DFT-r2SCAN predicts that La2Rh (R-3m) (-1.6% biaxial strain in the (0001) plane) (remark: without LO-TO splitting) has a highest zone-center phonon of 129 cm⁻¹.
DFT-PBEsol predicts that PdIn2 (No. 140) has a lowest optical phonon at the zone centre (negative if imaginary) of 78.34 cm⁻¹.
DFT-r2SCAN predicts that LaAuOS (No. 67) has a hole mass (harmonic mean over directions) of 0.338 m_e.
DFT-PBEsol predicts that Ag2AlIn (R3m) has a bulk modulus of 79 GPa.
SCAN+rVV10 predicts that BaAl2O4 (Ama2) (+1% biaxial strain in the (001) plane) has a volume of 14.8 Å³ per atom. Measurements on unstrained BaAl2O4 (P6322) find a volume of 14.88 Å³/atom (diffraction).
DD-PBE0 gives hexagonal Al4SiC4 (ε_biax = +1.5% in the (0001) plane, all other strains zero) a theoretical band gap of 1.96 eV. In experiments on unstrained Al4SiC4 (hexagonal wurtzite-type Al4SiC4, P63mc), the band gap is 2.5 eV (phase modulated spectroscopic ellipsometry).
DFT-r2SCAN predicts that InGaAl2Sb2As2 (Cm) (+3.6% uniaxial strain along [010], other dimensions held) (remark: without LO-TO splitting) has a highest zone-center phonon of 328 cm⁻¹.
AM05+U gives LaIr2 (Fd-3m) (on the lattice of NdIr2) a density of states within about 0.2 eV of the Fermi level of 0.569 states/eV per atom.
SevenNet-l3i5+D3(BJ) (machine-learned potential) gives B2PSb (R3m) (remark: without LO-TO splitting) a highest zone-center phonon of 732 cm⁻¹.
HISS+SOC predicts that Cd3HgZn2Te6 (No. 156) has a bulk modulus of 45 GPa.
DFT-PBEsol predicts that ScLiSe2 (No. 160) has an electron effective mass of 0.79 electron masses.
DFT-HSE06 predicts that Ag3NbS2Te2 (C2) has a theoretical band gap of 0.98 eV.